At the PBE level, AuSiP (R3m) shows a net magnetization of 0.0 μ_B/atom.
At the r2SCAN+D4 level, NH4Se2Br3 (C2) shows an atomic volume of 24 A^3/atom.
At the r²SCAN level, orthorhombic Ba2SiO4 shows an atomic volume of 16 A^3/atom. Experimentally, Ba2SiO4 (Pnma) has a volume of 15.84 Å³/atom (diffraction).
At the r2SCAN+U level, Cr8O11 (P2) shows an atomic volume of 10 A^3/atom.
At the r²SCAN level, PtTl2 (I4/mcm) shows a bulk elastic modulus of 75 GPa.
At the r²SCAN level, Cs6BiTeF (F-43m) shows a calculated density of 4.65 g/cm3, an energy above the lowest-energy combination of other phases of 66 meV atom⁻¹, a crystal binding energy relative to isolated atoms of 2.28 eV atom⁻¹ and a total DOS at the Fermi energy of 0.03 per eV per atom.
According to PBE, K3TaTe4 (R3c) has a calculated density of 4.11 g/cm3, an energy above the lowest-energy combination of other phases of -51 meV atom⁻¹ and a crystal binding energy relative to isolated atoms of 3.34 eV atom⁻¹.
According to PBE, Ni6BeSi2 (P-62m) has a modulus of elasticity in shear of 73 GPa and a Young's modulus (Y) of 194 GPa.
At the r2SCAN+U level, Tl3FeCl5 (I4/mcm) shows an atomic volume of 29 A^3/atom. When it is measured, the volume is 28.89 Å³/atom (diffraction).
At the r2SCAN+rVV10 level, Fr2TaOF5 (P21/m) shows a net magnetization of 0.0 μ_B/atom.
According to r2SCAN+U, AlV2O4 (I41md) has a maximum local moment m_max of 1.82 μ_B, a net magnetization of 0.00 T and an E(lowest non-FM order) − E(FM) of -193 meV per magnetic atom.
According to r2SCAN+U, AcVO3 (Pm-3m) has a bulk elastic modulus of 187 GPa.
According to r²SCAN, WMoC (Pca21) has an E_f of -0.1 eV atom⁻¹.
At the an optimally tuned hybrid (PBE-based) level, K2PbCr2O8 (R-3m) shows a SR exact-exchange weight from optimal tuning of 19.0 % and a second central moment of the Wannier function used in the tuning procedure of 1.12 Å².
According to r²SCAN, Fe2(OH)3Cl (P-1) has a calculated band gap of 0.8 eV.
At the r2SCANh level, Si2SeS3 (Cm) shows a net magnetization of 0.0 μ_B/atom.
According to r²SCAN, ScGa3 (Pmmn) has an atomic volume of 17 A^3/atom. In experiments on ScGa3 (Pm-3m), the volume is 17.17 Å³/atom (diffraction).
According to PBE, Cs2SrSn4 (I4/mcm) has an E_f of -0.3 eV atom⁻¹.
According to r²SCAN, Lu2IrGe2 (C2/m) has an atomic volume of 20 A^3/atom.
According to r²SCAN, Li3TaS4 (P42/nmc) has a net magnetization of 0.0 μ_B/atom.
According to PBE, MnSe (R3m) has a net magnetization of 0.8 μ_B/atom.
At the PBE level, Sr2AuGaSi2 (Imm2) shows a calculated density of 5.56 g/cm3, an energy above the lowest-energy combination of other phases of -31 meV atom⁻¹, a crystal binding energy relative to isolated atoms of 3.59 eV atom⁻¹ and a total DOS at the Fermi energy of 0.50 per eV per atom.
According to r²SCAN, Ca3Be3AsP3 (P63mc) has a modulus of elasticity in shear of 48 GPa and a Young's modulus (Y) of 116 GPa.
At the r2SCANh level, La3BiO2S4 (P4/nmm) shows an E_f of -2.4 eV atom⁻¹.